Calculated properties

At the DFT (r2SCAN) level, trigonal NaBi2InO6 in P3, No. 143 shows an atomic volume of 13.8 A^3/atom. According to r²SCAN+rVV10, monoclinic Hg4SbF5 in C2, No. 5 has a formation enthalpy of -1.53 eV atom⁻¹. According to HSE06 with spin-orbit coupling, BaTl2Bi2Se2 in R-3m has a HSE06 band gap including spin–orbit coupling of 0.25 eV and a HSE06 topological band gap of 0.25 eV. According to DFT (PBEsol), rhombohedral La3Si2As2 in R-3m, No. 166 has a mean linear thermal expansion coefficient at 300 K (full QHA, PBEsol) of 11.4 ppm/K, a proportion of the expansion from γ > 0 modes offset by γ < 0 modes at 300 K in PBEsol of 0.0 % and a mismatch of mean αL(300–1000 K) with 8 × 10⁻⁶ K⁻¹ (DFT-PBEsol) of 3.3 ppm/K. According to DFT (r2SCAN), SrCuSF in P4/nmm has a formation enthalpy of -2.31 eV atom⁻¹. At the DFT (r2SCAN) level, hexagonal CoMoN2 in P6_3/mmc, No. 194 shows a formation enthalpy of -0.35 eV atom⁻¹. At the r²SCAN+rVV10 level, orthorhombic InOCl in Pmmn, No. 59 shows a maximum eigenvalue of the hole effective-mass tensor of 15.4 m₀, a splitting between the top two valence bands at the VBM of 0.00 eV, a minimum energy separation to the next conduction band for states near the CBM of 2.57 eV, a smallest energy separation to the next band among states near the valence band maximum of 0.00 eV, a conduction-band effective mass in the lightest intralayer direction of 0.30 m₀ and an in-plane electron mass anisotropy m*_max/m*_min of 1.1. According to r²SCAN+rVV10, LuZn2 in Imma has a formation enthalpy of -0.42 eV atom⁻¹. According to hybrid DFT (HSE06), wurtzite GaN in P63mc has an atomic volume of 11.4 A^3/atom. When it is measured, the volume is 11.52 Å³/atom (diffraction). According to hybrid DFT (HSE06), orthorhombic BiCdO2Br in Cmcm, No. 63 has a theoretical band-gap energy of 2.94 eV. Experiment gives BiCdO2Br (alloy, I4/mmm) a band gap of 2.76 eV (nanostructure, diffuse reflectance). At the hybrid DFT (HSE06) level, rhombohedral VReO6 in R3, No. 146 shows a theoretical band-gap energy of 3.32 eV. At the PBEsol, Reuss's bound at 300 K level, hexagonal Zr5GaSn3 in P6_3/mcm, No. 193 shows a PBEsol-calculated K_Reuss at 300 K of 114.7 GPa. According to DFT (r2SCAN), hexagonal Ti2VAlC2 in P6_3/mmc, No. 194 has a formation enthalpy of -0.77 eV atom⁻¹. According to r²SCAN+rVV10, tetragonal Cs2SrHgBr6 in I4/m, No. 87 has a formation enthalpy of -1.71 eV atom⁻¹. According to r²SCAN+rVV10, monoclinic NaLiZnBr4 in Pc, No. 7 has an atomic volume of 29.6 A^3/atom. At the r²SCAN+rVV10 level, rhombohedral Zr4C2NH in R-3m, No. 166 shows a width of the photon-energy interval showing hyperbolic behaviour of 0.00 eV, a CIELAB chroma of 1, a CIE 1976 lightness (L*) of 75, an a* of 1, a CIE b* of 0.00 and a smallest principal plasma frequency ħω_p of 2.72 eV. At the r²SCAN+rVV10 level, tetragonal Li2SO4 in I4/m, No. 87 shows an atomic volume of 14.1 A^3/atom. In experiments on Li2SO4 (P21/c), the volume is 11.70 Å³/atom (diffraction). According to DFT (r2SCAN), orthorhombic CaInAl in Pnma, No. 62 has a magnetization M of 0.00 μB/atom. According to DFT (LDA), gamma-MoC in P-6m2, No. 187 has a TD-DFT optical penetration depth δp at λ = 30.4 nm of 8.6 nm, a TD-DFT optical penetration depth δp at λ = 58.4 nm of 5.1 nm, a reflectance at a wavelength of 30.4 nm from time-dependent density functional theory of 2.01 % and a reflectance at a wavelength of 58.4 nm from time-dependent density functional theory of 33.3 %. According to DFT (r2SCAN), orthorhombic KIO3 in P2_12_12_1, No. 19 has a density ρ of 3.97 g/cm^3, an energy relative to competing phases of -95 meV atom⁻¹ and an E_coh of 3.12 eV atom⁻¹. In experiments on KIO3 (P1), the density is 3930 kg/m³ (305 K). At the hybrid DFT (HSE06) level, monoclinic CeHfO4 in P2_1, No. 4 shows a theoretical smallest direct gap of 3.54 eV. According to r²SCAN+rVV10, BaCd2 in Imma has a magnetization M of 0.00 μB/atom. At the DFT (r2SCAN) level, orthorhombic Cs2ZrO3 in Cmcm, No. 63 shows a clamped-ion dielectric permittivity ε(∞) of 3.38. According to DFT (r2SCAN), KLaNb4O12 in Amm2 has a theoretical band-gap energy of 2.50 eV. At the isotropic Eliashberg theory in PBEsol level, orthorhombic RbHg2 in Imma, No. 74 shows an isotropic Eliashberg Tc of 1.2 K. According to DFT (r2SCAN), orthorhombic YPS in Pnma, No. 62 has a theoretical smallest direct gap of 0.55 eV. At the DFT (r2SCAN) level, tetragonal Zr5Ag4 in I4/mmm, No. 139 shows a density ρ of 8.06 g/cm^3, an energy relative to competing phases of 24 meV atom⁻¹, an E_coh of 4.53 eV atom⁻¹ and a DOS at EF of 0.72 per eV per atom. According to r²SCAN+D4, monoclinic GaTeI in P2_1/c, No. 14 has a smallest energy separation to the next band among states near the valence band maximum of 0.00 eV, a hole effective mass in the lightest direction of 1.25 m₀, a maximum eigenvalue of the hole effective-mass tensor of 2.04 m₀, a splitting between the top two valence bands at the VBM of 0.03 eV and a mean in-plane effective mass of electrons me* of 0.69 m₀. At the hybrid DFT (HSE06) level, orthorhombic Li3CuS2 in Ibam, No. 72 shows a magnetization M of 0.00 μB/atom. At the r²SCAN+rVV10 level, rhombohedral Ba2SrWO6 in R-3, No. 148 shows a density ρ of 6.81 g/cm^3, an energy relative to competing phases of -33 meV atom⁻¹ and an E_coh of 6.24 eV atom⁻¹. According to DFT (PBEsol), tetragonal MgIr4Al3 in P4/mmm, No. 123 has a density ρ of 13.37 g/cm^3 and a DOS at EF of 0.14 per eV per atom. According to DFT (PBEsol), tetragonal ScP2O6F in I-42d, No. 122 has an atomic volume of 13.6 A^3/atom.